{"formula": "CdY", "sg": "Pm-3m, #221", "xc": "optB88-vdW", "density of states within about 0.2 eV of the Fermi energy [states/eV per atom]": 1.138, "mean magnitude of the group velocity on the Fermi surface [10⁵ m/s]": 3.104, "shear modulus (VRH average) [GPa]": 26.97, "isotropic Young's modulus in the Voigt–Reuss–Hill (VRH) scheme [GPa]": 70.49, "second-order elastic constant C11 [GPa]": 79.59, "second-order elastic constant C12 [GPa]": 51.47}
{"formula": "Fe₄CoNi₃", "sg": "P4mm, #99", "xc": "PBEsol", "mean atomic volume [Å³/atom]": 10.8}
{"formula": "TiWInC", "sg": "P6₃mc, #186", "xc": "HSE06", "heat of formation [eV per atom]": -0.40}
{"formula": "AuIn₂", "sg": "Pnma, #62", "case": "ε_biax = +2% in the (010) plane", "xc": "r²SCAN", "remark": "doubtful", "density of states within about 0.4 eV of the Fermi energy [states/eV per atom]": 0.374, "strain energy Es [meV atom⁻¹]": 4.413}
{"formula": "Sr₂NiO₂Br₂", "sg": "I4/mmm, #139", "case": "spin-restricted", "xc": "r²SCAN+D3(BJ)", "remark": "doubtful: it includes the strain energy of another functional's geometry", "total energy relative to the FM-initialised calculation [meV per Ni atom]": 99.99}
{"formula": "KCdFBrCl", "sg": "P1, #1", "xc": "PET-MAD-S 1.6 (machine-learned potential)", "shear modulus (VRH average) [GPa]": 5.02, "isotropic Young's modulus in the Voigt–Reuss–Hill (VRH) scheme [GPa]": 13.57, "Γ-point frequency of the computational cell's topmost phonon branch [cm^-1]": 390.1, "total energy minus that of the Pm configuration in which 57% of pairs are unlike [meV atom⁻¹]": 0.587, "ν_VRH": 0.351, "longitudinal wave velocity of the polycrystalline aggregate [km s⁻¹]": 2.489}
{"formula": "Ba₂BiBr", "sg": "R-3m, #166", "case": "ε_biax = -3% in the (0001) plane", "xc": "HSE06", "a-axis length [Å]": 4.914, "c [Å]": 24.46, "mass density [g/cm^3]": 5.487, "mean NN distance [Å]": 3.455, "shortest Ba–neighbor distance in the first coordination shell [Å]": 3.415, "d_max from Ba to its first coordination shell [Å]": 3.577}
{"formula": "WMo2Se6", "sg": "P-6m2", "case": "-3% biaxial strain in the (0001) plane", "xc": "rev-vdW-DF2", "mean atomic volume [Å³/atom]": 20.2}
{"formula": "Fe₇Pt", "sg": "Cmmm, #65", "xc": "EAM (force field)", "bulk modulus B [GPa]": 188}
{"formula": "GeTe", "sg": "P6₃/mmc, #194", "xc": "PBEsol", "density of states within about 0.2 eV of the Fermi energy [states/eV per atom]": 0.181, "mean magnitude of the group velocity on the Fermi surface [10⁵ m/s]": 6.530, "shear modulus (VRH average) [GPa]": 28.33, "isotropic Young's modulus in the Voigt–Reuss–Hill (VRH) scheme [GPa]": 71.99, "second-order elastic constant C11 [GPa]": 71.89, "second-order elastic constant C12 [GPa]": 32.85, "experiment": "GeTe (R3m): shear modulus 23.4 GPa (ultrasonic pulse-echo time of flight); GeTe (rhombohedral, R3m): Young's modulus 58.5 GPa (ceramic, 300 K, derived from ultrasonic sound velocities)"}
{"formula": "Fe₃CoSi₄", "sg": "R3, #146", "xc": "PBEsol", "density of states within about 0.2 eV of the Fermi energy [states/eV per atom]": 0.804, "DOS spin polarization near EF [%]": 13.43, "largest single-site spin moment (m_max) [μB]": 0.496}
{"formula": "VAu", "sg": "Pm-3m", "xc": "LDA", "net spin moment [Bohr magnetons per atom]": 0.93}
{"formula": "Sc₂CrNi₉", "sg": "P4/mmm, #123", "case": "+1.5% axial strain along [001] at fixed cross-section", "xc": "BEEF-vdW", "net spin moment [Bohr magnetons per atom]": 0.09}
{"formula": "Cu₂Te", "sg": "P4/nmm, #129", "xc": "vdW-DF3-opt2", "calculated band-gap energy [eV]": 0.00, "experiment": "Cu2Te (phase not stated): optical gap 1.04 eV (approximate, optical)"}
{"formula": "C₅H₇I₂N₅", "sg": "Pnma, #62", "xc": "SevenNet-0+D3(BJ) (machine-learned potential)", "remark": "doubtful: it relaxed to a cell whose proportions differ from the given one's by over 8%", "mean atomic volume [Å³/atom]": 13.1}
{"formula": "Mn₆S₃SeTe₂", "sg": "Cm, #8", "case": "lattice fixed to that of Zn₆S₃SeTe₂", "xc": "HSE06", "remark": "doubtful: the cells may differ in a second way, such as a distortion that only some of them made, so their differences needn't come from the stated change", "net spin moment [Bohr magnetons per atom]": 2.33}
{"formula": "MnIrCoPb", "sg": "F-43m", "case": "on the lattice of MnIrCoGe", "xc": "HSE06", "net spin moment [Bohr magnetons per atom]": 1.33}
{"formula": "CaPd6Bi", "sg": "Cmmm", "xc": "PBEsol", "a-axis length [Å]": 5.736, "lattice constant b [Å]": 17.26, "c [Å]": 8.051, "mass density [g/cm^3]": 11.10, "mean NN distance [Å]": 2.836}
{"formula": "LaNi₂AsN", "sg": "Cmcm, #63", "case": "sheared by +1.5% between the [001] and [010] axes", "xc": "LAK", "density of states within about 0.2 eV of the Fermi energy [states/eV per atom]": 0.646}
{"formula": "Nb₇Ru", "sg": "Im-3m, #229", "case": "+1.5% [001] uniaxial strain", "xc": "MACE-MPA-0 (machine-learned potential)", "mean atomic volume [Å³/atom]": 17.6}
{"formula": "ZrSnS₂Se₂", "sg": "Cm, #8", "xc": "r²SCAN-L", "remark": "doubtful: it includes the strain energy of another functional's geometry", "heat of formation [eV per atom]": -0.98}
{"formula": "C4H5BrN2O", "sg": "P-1", "case": "at 3 GPa", "xc": "HSE06+D3(BJ)", "calculated band-gap energy [eV]": 4.71}
{"formula": "MgHg₃Se₄", "sg": "Pc, #7", "case": "+1% [001] uniaxial strain", "xc": "PBEsol", "strain energy Es [meV atom⁻¹]": 0.326, "uniaxial stress (tension positive) [GPa]": 0.392}
{"formula": "B₂Al₃As₄Sb", "sg": "Imm2, #44", "xc": "r²SCAN", "shear modulus (VRH average) [GPa]": 55.10, "isotropic Young's modulus in the Voigt–Reuss–Hill (VRH) scheme [GPa]": 136.3, "ν_VRH": 0.237, "empirically predicted hardness HV [GPa]": 8.320, "longitudinal wave velocity of the polycrystalline aggregate [km s⁻¹]": 6.083}
{"formula": "CoCuAl4O8", "sg": "F-43m", "xc": "r²SCAN+rVV10", "net spin moment [Bohr magnetons per atom]": 0.29}
{"formula": "Pb₄SnSTe₄", "sg": "R-3m, #166", "xc": "PET-OMAD-S (machine-learned potential)", "remark": "without LO-TO splitting", "highest phonon wavenumber at q = 0 (without LO–TO splitting) [cm^-1]": 182}
{"formula": "Sr₂HfTiSe₆", "sg": "P4mm, #99", "xc": "SevenNet-0 (machine-learned potential)", "remark": "without LO-TO splitting", "highest phonon wavenumber at q = 0 (without LO–TO splitting) [cm^-1]": 209}
{"formula": "Mo₂RuCo₅", "sg": "Amm2, #38", "xc": "r²SCAN", "remark": "doubtful: a missing or small moment may come from starting with too little spin, or none", "mean atomic volume [Å³/atom]": 11.7}
{"formula": "Ca₃Al₂In₄", "sg": "C2/m, #12", "xc": "HSEsol", "remark": "doubtful: this method may have relaxed the cell to another structure than the given one", "mean atomic volume [Å³/atom]": 25.2}
{"formula": "Y₃Sc₂SiTe₅", "sg": "C2/m, #12", "case": "ε_biax = +1.6% in the (010) plane, all other strains zero", "xc": "r²SCAN", "mean NN distance [Å]": 2.923, "shortest Si–neighbor distance in the first coordination shell [Å]": 2.775, "d_max from Si to its first coordination shell [Å]": 2.999}
{"formula": "TiPt₂S₃Se₃", "sg": "R3, #146", "case": "lattice fixed to that of TiSn₂S₃Se₃", "xc": "r²SCAN+rVV10", "mean NN distance [Å]": 2.461, "average Pt-site bond length (6 nearest neighbors) [Å]": 2.486}
{"formula": "MnFe3Co3", "sg": "Fmm2", "xc": "r²SCAN", "density of states within about 0.2 eV of the Fermi energy [states/eV per atom]": 0.539, "DOS spin polarization near EF [%]": -42.73, "largest single-site spin moment (m_max) [μB]": 3.325}